At the DFT (LDA) level, InGaTe$_{2}$ (P4/mmm, no. 123) (under an applied pressure of 3 GPa) (remark: doubtful) shows an average band velocity magnitude at E$_{F}$ of 8.020 10⁵ m/s.

At the DFT-PBEsol level, CaAgIn$_{2}$ (Cmcm, no. 63) shows an electronic density of states near the Fermi level (within about 0.4 eV) of 0.341 states/eV per atom, a G$_{VRH}$ of 32.63 GPa, a modulus of elasticity (Hill average) of 82.26 GPa, a maximum phonon frequency at Γ (simulation cell) of 176.9 cm^-1, a Poisson's ratio from the Hill-averaged bulk and shear moduli of 0.261 and a longitudinal sound speed in the polycrystalline material of 3.876 km/s.

At the DFT-PBEsol level, Mo$_{4}$GeC$_{2}$Sb (P-6m2, no. 187) shows an electronic density of states near the Fermi level (within about 0.2 eV) of 0.537 states/eV per atom.

According to DFT-HSE06, GaAlB2As2P2 (Pm) has a maximum phonon frequency at Γ (simulation cell) of 700.5 cm^-1 and an enthalpy of mixing ΔH$_{mix}$ from the Pm end members GaAlB$_{2}$P$_{4}$ and GaAlB$_{2}$As$_{4}$ of 11.80 meV/atom.

According to HSE06+BSE, tetragonal yttrium niobate has a ground-state direct-exciton binding energy of 0.949 eV, an energy of the first bright exciton of 5.013 eV and a RI at 589 nm (incl. excitons) of 2.191.

According to rVV10, RhPt$_{5}$ (C2/m, no. 12) (+3.6% strain applied along the [100] axis) has a theoretical band gap of 0.00 eV.

According to PET-OMAD-S (machine-learned potential), AgRhSe$_{2}$ (R-3m, no. 166) has an atomic volume of 18.6 Å^3/atom.

According to PBEsol+D3, boron nitride (F-43m, no. 216) (remark: without LO-TO splitting) has a highest phonon wavenumber at q = 0 (without LO–TO splitting) of 1087 cm^-1. Measurements on BN (F-43m) find a highest zone-centre phonon of 1055 cm⁻¹ (zinc blende, UV Raman).

At the SCAN level, LiSr$_{2}$BiO (P4/mmm, no. 123) shows an atomic volume of 23.9 Å^3/atom.

According to DFT-r2SCAN, HfNiSi3Zr (Amm2) has an atomic volume of 16.2 Å^3/atom.

According to HSE06+D3, Cd2Al2Se3Te2 (P-3m1) has an atomic volume of 27.3 Å^3/atom.

At the DFT-r2SCAN level, zinc blende beryllium sulfide (remark: without LO-TO splitting) shows a highest phonon wavenumber at q = 0 (without LO–TO splitting) of 564 cm^-1.

At the PET-OMat-S+D3(BJ) (machine-learned potential) level, ScSb$_{3}$Se$_{6}$ (R3m, no. 160) shows a minimum optical phonon frequency ω$_{min}$ at the Γ point (imaginary modes negative) of 20.20 cm^-1.

According to SCAN, Ti2CSi (P63/mmc) (+0.5% biaxial strain in the (0001) plane) has an E$_{strain}$ of 0.698 meV/atom and a mean in-plane stress σ$_{∥}$ (positive = tensile) of 1.576 GPa.

According to r²SCAN+rVV10, Hf$_{2}$WSe$_{2}$Te$_{4}$ (P3m1, no. 156) has a theoretical band gap of 0.00 eV.

According to DFT-HSE06, Ti$_{2}$NbCN$_{2}$ (Imm2, no. 44) has a theoretical band gap of 0.00 eV.

At the SevenNet-l3i5 (machine-learned potential) level, VGaCo$_{2}$ (P4/mmm, no. 123) (remark: without LO-TO splitting) shows a highest phonon wavenumber at q = 0 (without LO–TO splitting) of 261 cm^-1.

According to mBEEF, Cr$_{2}$Co (Fd-3m, no. 227) (biaxial ε$_{∥}$ = -0.5%, (111) plane) (remark: doubtful: the average over energy may be far from the value at the Fermi level itself, and can even change the other way) has an electronic density of states near the Fermi level (within about 0.2 eV) of 0.862 states/eV per atom.

At the DFT-HSE06 level, BaAl$_{2}$ZrO$_{6}$ (P-3m1, no. 164) shows a theoretical band gap of 3.72 eV.

At the DFT-PBEsol level, TiTeH$_{2}$ (Cm, no. 8) shows an atomic volume of 11.7 Å^3/atom.

At the DFT-r2SCAN level, Ag$_{2}$ScBO$_{4}$ (I-4, no. 82) ([100]–[001] shear strain: +3.6%) shows a theoretical band gap of 1.28 eV.

At the DFT (LDA) level, Y$_{2}$PtCu (Amm2, no. 38) (remark: doubtful: it includes the strain energy of another functional's geometry) shows a formation energy per atom of -0.78 eV/atom.

According to MACE-MPA-0 (machine-learned potential), NiSn$_{4}$ (I4/mmm, no. 139) (biaxial ε$_{∥}$ = -2.4%, (001) plane) (remark: without LO-TO splitting) has a highest phonon wavenumber at q = 0 (without LO–TO splitting) of 181 cm^-1.

At the DFT-r2SCAN level, V$_{2}$MnFe (Fm-3m, no. 225) (remark: doubtful) shows a minimum optical phonon frequency ω$_{min}$ at the Γ point (imaginary modes negative) of 199.7 cm^-1.

At the r²SCAN+rVV10 level, Zn2Pb2AsP2Sb (C2) shows an electronic density of states near the Fermi level (within about 0.2 eV) of 0.041 states/eV per atom.

At the DFT-HSE06 level, In$_{4}$BP$_{3}$Sb$_{2}$ (Cm, no. 8) shows a theoretical band gap of 0.62 eV.

At the optB88-vdW level, Sr$_{2}$Au$_{3}$Pb (R-3m, no. 166) shows an atomic volume of 25.8 Å^3/atom.

At the DFT-HSE06 level, MnCo2In (Fm-3m) (remark: doubtful) shows a G$_{VRH}$ of 53.96 GPa, a modulus of elasticity (Hill average) of 134.5 GPa, a C11 of 124.5 GPa, a C12 of 70.53 GPa, a C44 of 85.57 GPa and a Poisson's ratio from the Hill-averaged bulk and shear moduli of 0.247.

According to DFT-r2SCAN, GeSi$_{3}$ (P3m1, no. 156) (under an applied pressure of 4 GPa) has a unit-cell edge length a of 3.813 angstrom, a unit cell dimension c of 6.310 angstrom, a crystal density of 3.278 g/cc, an avg. NN distance r$_{NN}$ of 2.338 angstrom, a smallest first-neighbour distance of germanium of 2.351 angstrom and a distance from germanium to the furthest atom in its first coordination sphere of 2.380 angstrom.

According to DFT-HSE06, Eu2Au4ZnGaIn2 (C222) has an atomic volume of 23.3 Å^3/atom.

At the DFT-HSE06 level, RhZn2Al6 (P-62m) shows a formation energy per atom of -0.29 eV/atom.

At the PET-OMAD-S (machine-learned potential) level, PbHg$_{3}$ZnTe$_{5}$ (R3m, no. 160) shows an atomic volume of 35.3 Å^3/atom.